First-principles data

crystal; space group; system; method; remark; result; measured
3C-aluminium nitride; -; O_N defect, on 1 of 27 sublattice sites; r2SCAN; -; ΔE_sub -0.50 eV; -
L12 Fe₃Ni; -; (111) surface, 4.0 Å slab; PBE; doubtful: it includes the strain energy of another functional's geometry; surface energy σ 2.10 J m-2; -
TeO2; P43212; (001) surface, 9.3 Å film; PBE+D3; -; electron affinity χ 2.74 eV; -
La₄AsN₃; Pm3̄m; -; PBE; -; cell volume per atom 21.8 Å³/atom; -
GeSi5C5Sn; P3m1; Al substituting for Si (site 1 of 5), 1 in 20; LDA; -; average DOS within approximately ±0.4 eV of the Fermi level 0.098 states/eV per atom; -
AgCuGa2O4; P-6m2; -; PBEsol; -; "lattice constant a 2.981 Å; cell parameter along the c axis 11.89 Å; crystal density 6.803 g/cm3; nearest-neighbor distance averaged over all atoms 1.949 Å; smallest interatomic separation 1.844 Å"; -
CoCuRh₄O₈; F4̄3m; -; PBEsol; -; "maximum local spin moment 2.292 μ_B; formation energy referenced to the Fd3̄m phases of CuRh₂O₄ and CoRh₂O₄ -8.214 meV per atom"; -
RbGaF4; I-4m2; -; LDA; -; cell volume per atom 15.9 Å³/atom; -
Nb4NiSi; P4/mcc; -; BLYP; -; average DOS within approximately ±0.4 eV of the Fermi level 0.964 states/eV per atom; -
chalcopyrite-type zinc germanium diphosphide; -; -; PET-OMat-S (machine-learned potential); -; cell volume per atom 20.5 Å³/atom; volume 20.05 Å³/atom (diffraction)
MoVS₂Se₂; P3m1; Sb_Se defect (next to 3 Mo), on 1 of 8 sublattice sites; PBE+D3(BJ); -; ΔE_sub 1.75 eV; -
zirconium(I) chloride (ZrCl); R3̄m; isolated sheet, thickness of 3 layers; r2SCAN; -; theoretical energy band gap 0.00 eV; -
In₄AlAs₃PSb; P1; -; PBEsol+D3; -; ΔE_f -0.22 eV per atom; -
zincblende SiGe; -; -; PBE; -; bulk modulus K 75 GPa; -
Nb₄WCN₄; P3m1; P_C defect, on 1 of 4 sublattice sites; r2SCAN; -; ΔE_sub 0.86 eV; -
osbornite (titanium(III) nitride); -; (001) surface, 10.5 Å slab; PBEsol; -; "nearest-neighbor distance averaged over all atoms 2.058 Å; film thickness measured between the outermost atomic centers 8.533 Å; smallest interatomic separation 1.990 Å"; -